| formula | symmetry | system | theory | remark | result | expt. |
|---|---|---|---|---|---|---|
| ReTl2Cl2Br4 | C2/m | - | r2SCAN+rVV10 | not the ground state | volume 28.5 Å³ per atom | - |
| V4Pt5Au | P4/mmm | (110) surface, 5.7 Å film | DFT (PBEsol) | - | density of states within about 0.2 eV of the Fermi level 0.970 states/eV per atom | - |
| B2NP | Pmn21 | (100) surface, 4.3 Å film | DFT (PBEsol) | - | ionization energy 5.90 eV | - |
| Rb2SrSnTe4 | I-42m | - | DFT (PBEsol) | - | elastic constant C33 42.89 GPa; elastic constant C44 2.47 GPa; Poisson's ratio (Hill average) 0.361 | - |
| Al5Co | P-3m1 | (10-10) surface plane, 7.3 Å thick film | r2SCAN meta-GGA | - | work function 4.24 eV | - |
| Ga6CuPd5 | C2/m | - | r2SCAN meta-GGA | - | density of states within about 0.4 eV of the Fermi level 0.287 states/eV per atom | - |
| Mg6LaCu2 | P4/mmm | Au substituting for Mg (site 2 of 3), 1 in 24 | HSE06 hybrid DFT | - | substitution energy -1.14 eV | - |
| CuCo3Mg2O8 | R3m | Cu_Mg^{0} (4-fold site), simulation box of 28 atoms | MS0 | - | calculated widest gap near the Fermi level 1.363 eV; calculated gap between filled and empty levels 0.000 eV | - |
| NbNiO4 | C2/m | (001) surface plane, 6.1 Å thick film | DFT (PBEsol) | - | magnetic moment 0.19 μB per atom | - |
| β-NaFeO2-type MgSiN2 | - | Mn_Si, on 1 of 8 sublattice sites | HLE16 | doubtful | calculated widest gap near the Fermi level 1.831 eV | undoped MgSiN2 (wurtzite-type superstructure, orthorhombic, Pna21): band gap 5.6 eV (powder, X-ray absorption and emission spectroscopy) |
| Al3Ga3S6TeSe2 | Cm | - | PET-OMat-S (machine-learned potential) | - | volume 24.4 Å³ per atom | - |
| In8Cu2Li2As3PS8 | Pm | - | DFT (PBEsol) | doubtful: the gap is so narrow that the bands may be crossed or inverted | calculated band gap 0.03 eV | - |
| Co8MoNb3 | P3m1 | V_Nb^{0} (next to 12 Co, 1 Mo and 3 Nb), simulation box of 36 atoms | HSE06 hybrid DFT | - | density of states within about 0.4 eV of the Fermi level 0.511 states/eV per atom; spin polarisation near the Fermi level -5.50 %; net spin moment of the cell 51.89 μB; largest spin moment on one atom 2.180 μB | - |
| NbLaSi3 | P6_3/mmc | V_Nb^{0}, simulation box of 30 atoms | SCAN+rVV10 | - | density of states within about 0.4 eV of the Fermi level 0.393 states/eV per atom | - |
| FeCr3 | R-3m | (0001) surface plane, 5.6 Å thick film | MACE-MPA-0 (machine-learned potential) | - | surface energy 3.13 J/m² | - |
| Y3Au5 | P-62m | - | PET-OMAD-S (machine-learned potential) | - | volume 21.4 Å³ per atom | - |
| SmOBr | P4/nmm | (100) surface plane, 3.9 Å thick film | PBEsol+SOC | - | magnetic moment 1.65 μB per atom | - |
| SnSc4Se2S | Imma | - | r2SCAN meta-GGA | - | density 4.810 g/cm³; mean distance to the nearest neighbour 2.743 Å; lattice constant a 7.759 Å; lattice constant b 11.07 Å; lattice constant c 7.855 Å; mean distance from Se to its 6 nearest neighbours 2.744 Å | - |
| ZnScMg2 | F-43m | V_Zn^{0}, simulation box of 32 atoms | LAK | - | density of states within about 0.4 eV of the Fermi level 0.428 states/eV per atom | - |
| CoFe6 | R-3 | - | DFT (PBEsol) | - | bulk modulus 206 GPa | - |
| Mg2Pt9Ga | P4/mmm | - | r2SCAN meta-GGA | - | lattice constant a 3.921 Å; lattice constant c 11.79 Å | - |
| ZrSe2Br2 | P-1 | neutral Se interstitial, 30-atom cell | TASK | - | calculated widest gap near the Fermi level 1.687 eV; calculated gap between filled and empty levels 1.687 eV | - |
| PtIrLa3 | C2/m | - | HSE06 hybrid DFT | - | calculated band gap 0.00 eV | - |
| Fe3Zr2Ge | P6_3/mmc | - | r2SCAN meta-GGA | - | lattice constant a 5.016 Å; lattice constant c 8.315 Å | a = 5.02, c = 8.169 Å (MgZn2 type) |